Benchmark for CeRhIn5 (P4/mmm)

C13. Calculations give 30.9 GPa with vdW-DF2, 62 GPa with LDA, 53.4 GPa with AM05, 55.5 GPa with PBEsol, 50.1 GPa with r²SCAN+rVV10, 34.7 GPa with BLYP, 51.9 GPa with revPBE+D3, 46.4 GPa with optB88-vdW, 48.5 GPa with r²SCAN+D4 and 36.7 GPa with LAK. Measurements give 54 GPa (tetragonal HoCoGa5 type, single crystal, 300 K, resonant ultrasound spectroscopy).

C44. Calculations give 49.2 GPa with AM05, 48.5 GPa with PBEsol, 39.4 GPa with optB88-vdW, 27.5 GPa with BLYP, 47.4 GPa with r²SCAN+rVV10, 37.9 GPa with LAK, 50 GPa with revPBE+D3, 46.4 GPa with r²SCAN+D4, 24.2 GPa with vdW-DF2 and 51.6 GPa with LDA. In the lab it is 43.4 GPa (tetragonal HoCoGa5 type, single crystal, 300 K, resonant ultrasound spectroscopy).

Band gap. Calculations give 0.00 eV with PW91, 0.00 eV with PBEsol, 0.00 eV with PBE and 0.00 eV with r²SCAN. Measurements give 0 eV (a metal, no gap).

Bulk modulus. Calculations give 89.1 GPa with LDA, 63.3 GPa with PET-OMat, Reuss's bound at 300 K, on a structure that the potential relaxed and DFT didn't, 75.5 GPa with PBEsol, Reuss's bound at 300 K, on the crystal relaxed again in that, 61 GPa with LAK, 51.9 GPa with BLYP, 78.5 GPa with r²SCAN+rVV10, 76.9 GPa with r²SCAN+D4, 45.8 GPa with vdW-DF2, 69 GPa with optB88-vdW, 69.7 GPa with r²SCAN, Reuss's bound at 300 K, 80.1 GPa with AM05, 81.9 GPa with PBEsol and 78.9 GPa with revPBE+D3. In the lab it is 82.5 GPa (tetragonal HoCoGa5 type, single crystal, 300 K, resonant ultrasound spectroscopy) and 78.4 GPa (tetragonal HoCoGa5 type, powder, 295 K, high-pressure x-ray diffraction).

C33. Calculations give 75.8 GPa with vdW-DF2, 138 GPa with PBEsol, 116 GPa with LAK, 87.4 GPa with BLYP, 137 GPa with AM05, 138 GPa with r²SCAN+rVV10, 137 GPa with revPBE+D3, 148 GPa with LDA, 116 GPa with optB88-vdW and 136 GPa with r²SCAN+D4. In the lab it is 141.4 GPa (tetragonal HoCoGa5 type, single crystal, 300 K, resonant ultrasound spectroscopy).

C12. Calculations give 37.8 GPa with r²SCAN+D4, 38.2 GPa with AM05, 44.8 GPa with LDA, 23.6 GPa with vdW-DF2, 27 GPa with LAK, 26.3 GPa with BLYP, 34.5 GPa with optB88-vdW, 36 GPa with revPBE+D3, 38.4 GPa with r²SCAN+rVV10 and 39.8 GPa with PBEsol. In the lab it is 45.8 GPa (tetragonal HoCoGa5 type, single crystal, 300 K, resonant ultrasound spectroscopy).